## CuPt-type In₀.₅Ga₀.₅P, at 1.5 GPa
GFN1-xTB (tight binding) results
lowest optical phonon at the zone centre (negative if imaginary): 50.79 cm⁻¹

## Ba₂HfPbO₆ [P4/mmm, tetragonal]
DFT-PBEsol results
mean electron mass: 0.19 electron masses

## LuYAl2O6 [Imm2]
DFT (r2SCAN) results
bulk modulus: 209 GPa

## WNiSi [Amm2], at 12 GPa
DFT-PBEsol results
volume: 12 Å³ per atom

## MoReTe₄, isolated sheet
DFT-PBE results
density of states within about 0.2 eV of the Fermi level: 0.371 states/eV per atom

## ordered Si₀.₅Ge₀.₅ [R3̄m, rhombohedral], -1% uniaxial strain along [11-20]
DFT-PBE results
remark: without LO-TO splitting
top optical phonon: 459 cm⁻¹
experiment: Si0.5Ge0.5 (diamond-type random alloy, Fd-3m): highest zone-centre phonon = 490 cm⁻¹ (film, 300 K, Raman scattering)

## Mg₃CdZn₂Se₆ [P3m1, trigonal]
MS2 results
remark: doubtful: it includes the strain energy of another functional's geometry
energy of formation: -1.0 eV per atom

## GeSb2Se4, sheet
DFT (LDA) results
remark: doubtful
electron affinity: 5.0 eV

## Pd₄GeGa [P6̄m2, hexagonal]
MACE-MPA-0 (machine-learned potential) results
remark: without LO-TO splitting
top optical phonon: 210 cm⁻¹

## AlCdInO₄ [R3m, rhombohedral]
DFT-PBEsol results
hole mass (harmonic mean over directions): 2.610 m_e

## cubic strontium difluoride, +1% biaxial strain in the (110) plane
WC results
calculated smallest direct gap: 7.117 eV

## HfTi₅N₆ [P1̄, triclinic], +2.4% biaxial strain in the (100) plane
MACE-MPA-0 (machine-learned potential) results
energy relative to the unstrained cell: 18.66 meV/atom
mean in-plane stress, positive in tension: 11.78 GPa

## GeSiC2 [P63mc]
PET-OMat-S+D3(BJ) (machine-learned potential) results
volume: 11 Å³ per atom

## Mg₃Al₂O₆ [R3m, rhombohedral], +1.6% biaxial strain in the (0001) plane
PBE+D3 results
remark: doubtful
hole mass (harmonic mean over directions): 2.442 m_e

## GeSb2SeTe3, sheet, -1% uniaxial strain along a shortest lattice vector
DFT-PBE results
remark: doubtful: the k-points may have missed a band edge, or a crossing of bands
ionization potential: 4.9 eV

## SnZnTe2 [P-4m2]
revPBE results
calculated band gap: 0.0 eV